Q: What does PBEsol give for SnSi7 (Amm2) (remark: doubtful: the gap is so narrow that the bands may be crossed or inverted)?
A: The calculated smallest direct gap is 0.228 eV.

Q: What does TPSS give for double perovskite Rb2AgSbCl6?
A: The calculated smallest direct gap is 2.459 eV.

Q: What does rev-vdW-DF2 give for beta-SnS (remark: doubtful)?
A: The calculated smallest direct gap is 0.999 eV.
Experiment gives SnS (orthorhombic puckered-layer (Pmcn), Pnma) a smallest direct gap of 1.28 eV (300 K, polarized reflection/transmission).

Task: estimate the rev-vdW-DF2 result for LaTa3O9 (C2/m) (-1% uniaxial strain along [010]).
Answer: calculated smallest direct gap 2.491 eV

Task: estimate the PBE result for cubic ZrO2 (at 10 GPa).
Answer: calculated smallest direct gap 3.877 eV
As measured, ZrO2 (monoclinic, P21/c) at ambient pressure has a smallest direct gap of 5.3 eV (electron energy loss spectroscopy).

Q: What does PBE give for Al2B3N5 (Cm) (-1.5% biaxial strain in the (001) plane)?
A: The calculated smallest direct gap is 3.069 eV.

Q: What does GW (G0W0@LDA) give for HfSSe (P3m1) (+1.5% shear strain between [0001] and [1-100])?
A: The calculated smallest direct gap is 2.250 eV.

Task: estimate the r²SCAN result for HfSnSiGeO8 (Imm2).
Answer: calculated smallest direct gap 2.702 eV